DFT results

With HSE06, we obtain for MnRuCl6 (C2/c) a band gap by HSE06 of 0.48 eV. With HSE06, we obtain for orthorhombic InNiF4 (Amm2) a band gap by HSE06 of 3.08 eV. With HSE06, we obtain for monoclinic CoCuKF7 (P21) a band gap by HSE06 of 3.41 eV. Calculations on Na2Fe5O8 (P-4) with HSE06 yield a band gap by HSE06 of 1.75 eV. Calculations on rhombohedral VFeO3 (R3c) with HSE06 yield a band gap by HSE06 of 2.28 eV. With HSE06, we obtain for trigonal NiCuO2 (P3121) a band gap by HSE06 of 2.41 eV. Experimentally, NiCuO2 (phase not stated) has a band gap of 2.4 eV (sol-gel film, grain size 115 nm). With HSE06, we obtain for α-chromia a band gap by HSE06 of 4.52 eV. Measurements on Cr2O3 (R-3c) find a band gap of 3.4 eV. Calculations on Cs2AgNiF6 (I4/mmm) with HSE06 yield a band gap by HSE06 of 1.57 eV.